Calculations on TaKO3 (space group Pm-3m, cubic) with PBE yield an enthalpy of formation of -2.7 eV atom⁻¹. Measurements on it find a formation enthalpy of -1408 kJ/mol (perovskite, powder, calorimetry). With revPBE, we obtain for a 2D sheet of MoSeTe (remark: doubtful: it includes the strain energy of another functional's geometry) an enthalpy of formation of -0.4 eV atom⁻¹. With PBE, we obtain for MoHfN2 (space group P-6m2, hexagonal) an enthalpy of formation of -0.8 eV atom⁻¹. Calculations on V2WTiO8 (space group P2, monoclinic) (1 + 1 superlattice) with r²SCAN yield an enthalpy of formation of -2.7 eV atom⁻¹. Calculations on Sn2CuAu (space group Pmma, orthorhombic) with PET-MAD-S 1.6 (machine-learned potential) yield an enthalpy of formation of 0.0 eV atom⁻¹. With revTPSS, we obtain for PbSnP2 (space group P2/m, monoclinic) (1 + 1 superlattice) (remark: doubtful: it includes the strain energy of another functional's geometry) an enthalpy of formation of 0.1 eV atom⁻¹. Calculations on Zr2Ti2SiGe (space group Amm2, orthorhombic) (1 + 1 superlattice) with PBEsol yield an enthalpy of formation of -0.7 eV atom⁻¹. With r²SCAN, we obtain for Sn2Pb2S2SeTe (space group Pm) (2 + 2 superlattice) (remark: doubtful: it includes the strain energy of another functional's geometry) an enthalpy of formation of -0.4 eV atom⁻¹. Calculations on CsSnICl2 (space group P4/mmm) with PBE yield an enthalpy of formation of -1.3 eV atom⁻¹. With LDA, we obtain for ZnCdTi2C2Se2 (space group Pmm2) (2 + 2 superlattice) an enthalpy of formation of -0.1 eV atom⁻¹. Calculations on Ru2Cu2NbTaTi2 (space group Pmmm, orthorhombic) (1 + 1 superlattice) with PBEsol yield an enthalpy of formation of -0.2 eV atom⁻¹. With vdW-DF-C09, we obtain for Ag2LiGe (space group Fm-3m, cubic) (remark: doubtful: it includes the strain energy of another functional's geometry) an enthalpy of formation of -0.2 eV atom⁻¹.